| formula | space group | case | functional | remark | highest phonon wavenumber at q = 0 (without LO–TO splitting) [cm⁻¹] | measured |
|---|---|---|---|---|---|---|
| Hf1 O8 Ti1 Zr2 | I-42m | -1% biaxial strain in the (110) plane | MACE-MPA-0 (machine-learned potential) | without LO-TO splitting | 720 | - |
| Mg2HgS2Se | Cm | - | MACE-MPA-0 (machine-learned potential) | without LO-TO splitting | 321 | - |
| tetragonal BaTiO3 | P4mm | +2.4% uniaxial strain along [001], other dimensions held | rigid-ion Morse (force field) | doubtful; without LO-TO splitting | 628 | unstrained BaTiO3 (tetragonal perovskite, P4mm): highest zone-centre phonon 520 cm⁻¹ (powder, 300 K, Raman spectroscopy) |
| ordered Si0.5Ge0.5 | R3m | - | Tersoff (force field) | without LO-TO splitting | 494 | Si0.5Ge0.5 (diamond-type random alloy, Fd-3m): highest zone-centre phonon 490 cm⁻¹ (film, 300 K, Raman scattering) |
| As2 Ru2 Sr1 | I4/mmm | -2% uniaxial strain along [100] | PBEsol | without LO-TO splitting | 288 | - |
| F3 In1 | Pm-3m | -3% biaxial strain in the (110) plane, other dimensions held | MACE-MPA-0+D3(BJ) (machine-learned potential) | without LO-TO splitting | 633 | - |
| Cu2 Ga1 In1 O4 | P-3m1 | - | PBEsol | without LO-TO splitting | 724 | - |
| C1 Si1 | Pnnm | - | SevenNet-l3i5 (machine-learned potential) | without LO-TO splitting | 821 | C1 Si1 (3-layer polytype, F-43m): highest zone-centre phonon 795 cm⁻¹ (Raman) |